Computed values

Task: estimate the HSE result for tetragonal Cs$_2$PbCl$_2$At$_2$ (I4/mmm) (pressure: 1.5 GPa).
Answer: theoretical E$_g$ 2.9 eV

Task: estimate the BEEF-vdW result for tetragonal HfSn$_2$ (I4/mmm).
Answer: theoretical E$_g$ 0.0 eV

Task: estimate the HSE result for trigonal BaCa$_2$Bi$_2$ (P-3m1).
Answer: theoretical E$_g$ 1.6 eV

Q: What does HSE06+D3(BJ) give for monoclinic Hf$_3$S$_4$Te$_2$ (C2/m)?
A: The theoretical E$_g$ is 0.0 eV.

Task: estimate the GGA-PBEsol result for rhombohedral SrThBr$_6$ (R-3) ((0001) in-plane biaxial strain of +2%).
Answer: theoretical E$_g$ 4.0 eV

Q: What does r²SCAN+rVV10 give for monoclinic AgPbAlTe$_3$ (Cm)?
A: The theoretical E$_g$ is 1.0 eV.

Q: What does OFR2 give for trigonal MoCo$_2$Au$_2$ (P-3m1)?
A: The theoretical E$_g$ is 0.0 eV.

Q: What does HSE give for ScNi2Si (P63/mmc)?
A: The theoretical E$_g$ is 0.0 eV.

Task: estimate the HSE06+D3(BJ) result for GaS (R-3m) (-3% uniaxial strain along [11-20]).
Answer: theoretical E$_g$ 2.4 eV
In the lab, GaS (3-layer polytype, R-3m) shows a band gap of 2.55 eV (film, room-temperature photoluminescence).

Q: What does GW (G₀W₀@HSE06) give for monoclinic ordered CdS$_{0.25}$Se$_{0.75}$ (Cm)?
A: The theoretical E$_g$ is 2.0 eV.

Task: estimate the HSEsol result for hexagonal BiSF (P6$_3$mc).
Answer: theoretical E$_g$ 2.3 eV

Task: estimate the HSE result for Zn3S2Te (I-4m2).
Answer: theoretical E$_g$ 2.2 eV

Q: What does PBEsol+SOC give for tetragonal Li$_2$BeSnS$_4$ (I-4)?
A: The theoretical E$_g$ is 2.5 eV.

Task: estimate the r²SCAN+rVV10 result for tetragonal Mg$_2$AuCu (P4/mmm).
Answer: theoretical E$_g$ 0.0 eV

Q: What does AM05 give for monoclinic Sc$_2$TaNbO$_8$ (P2)?
A: The theoretical E$_g$ is 3.6 eV.

Task: estimate the r²SCAN result for MgTa3B8 (P6/mmm).
Answer: theoretical E$_g$ 0.0 eV

Task: estimate the SCAN+rVV10 result for trigonal barium disilicide (P-3m1).
Answer: theoretical E$_g$ 0.0 eV
As measured, BaSi2 (orthorhombic BaSi2 type, Pnma) has a band gap of 1.3 eV (300 K, indirect).

Q: What does EV93 give for trigonal WMo$_3$SSe$_7$ (P3m1) (pressure: 6 GPa)?
A: The theoretical E$_g$ is 0.6 eV.

Task: estimate the DD-RSH-CAM+SOC result for ScBrI2 (P21/m).
Answer: theoretical E$_g$ 3.7 eV

Task: estimate the vdW-DF-cx result for hexagonal LaAuGe (P-6m2).
Answer: theoretical E$_g$ 0.0 eV

Q: What does mBEEF give for zincblende zinc oxide (-2.4% strain along [110], no Poisson relaxation)?
A: The theoretical E$_g$ is 1.3 eV.
When unstrained ZnO (zinc blende, F-43m) is measured, the band gap is 3.27 eV.

Task: estimate the rVV10 result for trigonal ZrTaSe$_2$Te$_2$ (P3m1).
Answer: theoretical E$_g$ 0.0 eV

Task: estimate the GGA-PBEsol result for monoclinic Ag$_6$Si (C2/m).
Answer: theoretical E$_g$ 0.0 eV

Task: estimate the PBEsol+D3(BJ) result for hexagonal AgCuAl$_2$O$_4$ (P-6m2).
Answer: theoretical E$_g$ 1.0 eV

Q: What does HSE give for monoclinic YLuH$_4$S$_4$Cl$_2$ (Pm)?
A: The theoretical E$_g$ is 3.4 eV.

Q: What does HISS give for rhombohedral MgCd$_2$Zn$_2$O$_5$ (R3m) (+2% (10-10) biaxial strain, out-of-plane dimension fixed)?
A: The theoretical E$_g$ is 2.6 eV.

Task: estimate the r²SCAN result for Ga4AlN4As (I-4m2) (at 10 GPa).
Answer: theoretical E$_g$ 0.0 eV

Task: estimate the r²SCAN result for rhombohedral ordered Sc$_{0.5}$Al$_{0.5}$N (R-3m) (pressure: 12 GPa).
Answer: theoretical E$_g$ 1.1 eV

Q: What does GW (G₀W₀@HSE06) give for monoclinic BaSrCdB$_2$O$_6$ (Cm)?
A: The theoretical E$_g$ is 5.8 eV.

Q: What does HISS give for orthorhombic MgVO$_3$ (Cmcm) ((100) in-plane biaxial strain of -0.8%)?
A: The theoretical E$_g$ is 5.5 eV.

Q: What does HISS give for Ti2RuSi2 (C2/m)?
A: The theoretical E$_g$ is 0.0 eV.

Task: estimate the OFR2 result for orthorhombic LaCeIr$_2$Ga$_6$ (Amm2).
Answer: theoretical E$_g$ 0.0 eV